PET-OMat-S (machine-learned potential) predicts that CsCdP [P6$_{3}$/mmc, hexagonal] has a C$_{44}$ of 11.67 GPa, a ν$_{VRH}$ of 0.207, a polycrystalline longitudinal sound velocity of 3.268 km s⁻¹, a polycrystalline shear wave velocity of 1.987 km s⁻¹ and a Debye temperature Θ$_{D}$ from the average sound velocity of 202.2 K.
HSE predicts that Rh$_{4}$AgLi [Pmmm, orthorhombic] (+3.6% shear strain between [010] and [001]) has a computed electronic band gap of 0.00 eV.
PET-OMAD-S (machine-learned potential) gives MgSO$_{4}$ [I4$_{1}$/amd, tetragonal] a C$_{44}$ of 55.86 GPa, a ν$_{VRH}$ of 0.278, a polycrystalline longitudinal sound velocity of 6.994 km s⁻¹, a polycrystalline shear wave velocity of 3.880 km s⁻¹ and a Debye temperature Θ$_{D}$ from the average sound velocity of 593.5 K.
HISS gives Zr$_{5}$Zn [P4/mmm, tetragonal] a density of states within about 0.2 eV of the Fermi energy of 0.948 states/eV per atom.
HSE gives Ti4GePN2 [P-6m2] a minimum optical phonon frequency ω$_{min}$ at the Γ point (imaginary modes negative) of 115.6 1/cm.
r²SCAN gives CdLaCuGa$_{2}$ [I$\bar{4}$m2, tetragonal] a bulk resistivity × MFP, c direction of 11.15 10⁻¹⁶ Ω m².
PBE0-1/3 predicts that zinc-blende SiGe [F-43m] (at 1.5 GPa) has a computed electronic band gap of 2.19 eV. When Si0.5Ge0.5 (alloy, amorphous) is measured, the optical gap is 1.45 eV (film, hydrogenated a-Si,Ge:H, about 50 at.% Ge, glow discharge, Tauc plot).
optPBE-vdW predicts that AgCuIn2SSeTe2 [#1] has a formation energy per atom of -0.35 eV per atom.
MACE-MPA-0 (machine-learned potential) predicts that Ni$_{2}$AuAg$_{3}$ [P4/mmm, tetragonal] has a minimum optical phonon frequency ω$_{min}$ at the Γ point (imaginary modes negative) of 49.14 1/cm.
HSE gives Li4Zn4AsP3 [Cm] an average nearest-neighbor distance around As (CN = 7) of 2.555 Å and an average nearest-neighbor distance around P (CN = 7) of 2.502 Å.
r²SCAN gives CdMg$_{2}$S$_{2}$Se [R3m, rhombohedral] (at 4 GPa) (remark: without LO-TO splitting) a highest optical phonon frequency at Γ of 372 1/cm.
rVV10 predicts that Ba$_{3}$SrTa$_{2}$O$_{9}$ [P$\bar{3}$m1, trigonal] (+2% biaxial strain in the (0001) plane, other dimensions held) has a computed direct band gap of 3.442 eV.
PET-OMAD-S+D3(BJ) (machine-learned potential) predicts that Cs$_{2}$MgC$_{2}$O$_{6}$ [R$\bar{3}$m, rhombohedral] (remark: doubtful: it relaxed to a cell whose proportions differ from the given one's by over 8%) has a cell volume per atom of 14.3 Å³/atom.
CHGNet 0.3.0 (machine-learned potential) gives B$_{2}$Al$_{4}$P$_{5}$As [P3m1, trigonal] (-0.75% biaxial strain in the (0001) plane) (remark: without LO-TO splitting) a highest optical phonon frequency at Γ of 680 1/cm.
HSE predicts that Heusler FeCo2Sn [Fm-3m] has a minimum optical phonon frequency ω$_{min}$ at the Γ point (imaginary modes negative) of 152.9 1/cm.
r²SCAN gives cristobalite-type BPO4 [I-4] (at 12 GPa) a cell volume per atom of 9.0 Å³/atom. Measurements on BPO4 (I-4) at ambient pressure find a volume of 10.38 Å³/atom (diffraction).